DFT results

- ordered GaP₀.₅As₀.₂₅Sb₀.₂₅ in R3m: GFN1-xTB (tight binding) average volume per atom 24.4 Å^3/atom
- platinum diselenide (PtSe₂), two-dimensional crystal, with the lattice vectors of HfSe₂: GGA-PBEsol softest optical mode frequency at q = 0 (negative if unstable) 178.3 1/cm
- Mg₅Co₉P₇ in P6̄, -1% axial strain in the [0001] direction: GGA-PBE average volume per atom 12.7 Å^3/atom
- β-quartz beryllium fluoride: GGA-PBE computed energy band gap 8.20 eV
- tantalum ditelluride (TaTe₂), two-dimensional crystal, in-plane strain: +3%, biaxial: CHGNet 0.3.0 (machine-learned potential) softest optical mode frequency at q = 0 (negative if unstable) 62.57 1/cm
- AuPSSe in R3m, at p = 3 GPa: PBEsol+D3 computed energy band gap 0.00 eV
- SrZnOsO₄ in I4mm, at p = 1.5 GPa: r2SCAN+SOC computed energy band gap 0.00 eV
- ScGaAl2N4 in Pm, +1.5% biaxial strain in the (010) plane: GGA-PBEsol electron band mass 0.31 m_e
- MgFe₆Ga₆ in P6/mmm: GGA-PBEsol average volume per atom 13.3 Å^3/atom
- ordered SnSe₀.₂Te₀.₈ in R3̄m, ε_biax = +1% in the (0001) plane: GGA-PBEsol strain energy per atom 1.301 meV per atom, average in-plane stress (tensile positive) 0.703 GPa
- Sr2HfSnO6 in I4/m: GGA-PBE electron band mass 0.39 m_e
- CoNiGeSi in Pmc2₁, -4.5% axial strain in the [100] direction: MACE-MPA-0 (machine-learned potential) average volume per atom 12.5 Å^3/atom
- MnZnF4 in Cmmm: PBE+U largest local magnetic moment (spin contribution) 4.587 μ_B
- cubic perovskite rubidium manganese fluoride, ε_biax = -4.5% in the (001) plane: GGA-PBEsol electron band mass 0.48 m_e
- rutile GeO2 in P42/mnm, -1% biaxial strain in the (100) plane: GW (G0W0 from PBE) computed E_g (direct) 3.303 eV [measured: unstrained GeO2 (rutile, P42/mnm): band gap 4.68 eV (10 K, optical absorption)]
- HfSeTe in P3m1, +3% uniaxial strain along [11-20]: PBE+D3(BJ) computed energy band gap 0.00 eV